Simulation summary

Crystal	Space group	System	Theory	Result	experiment
hexagonal PtPdSi	No. 186	-	PBEsol+DMFT	largest paramagnetic-state d-shell local moment at long times 0.015 μB; max. instantaneous d moment 0.746 μB; effective mass enhancement 1.013	-
Zr2TaBi	P4/mmm	-	r2SCAN	enthalpy of formation -0.2 eV per atom	-
Pt4CoNi	P4/mmm	1 + 1 superlattice	PBEsol	density of states within about 0.4 eV of the Fermi energy 1.268 states/eV per atom; spin polarization near the Fermi level -34.25 %; largest local magnetic moment (spin contribution) 1.954 μB; orbital moment of the most magnetic element 0.056 μB; G_H 108.9 GPa; Hill-averaged Young's modulus 287.3 GPa	-
orthorhombic Al2Ru	No. 62	-	HSE12	calculated bandgap 0.0 eV	Al2Ru (Fddd): band gap = 0.3 eV (polycrystal, 95% dense, Arrhenius fit of resistivity above 500 K)
monoclinic Mo2NbZrSiGe	No. 4	2 + 2 superlattice	PBEsol	enthalpy of formation -0.6 eV per atom	-
orthorhombic Pd2V5Nb5	No. 47	1 + 1 superlattice	PET-OMAD-S (machine-learned potential)	enthalpy of formation 0.0 eV per atom	-
trigonal Ag2CaSrAsP	No. 156	1 + 1 superlattice	HSE06	hole conductivity effective mass (directional harmonic mean) 0.095 mₑ	-
rhombohedral CoFeLa4Ba2	No. 160	2 + 2 superlattice	PBEsol	enthalpy of formation 0.1 eV per atom	-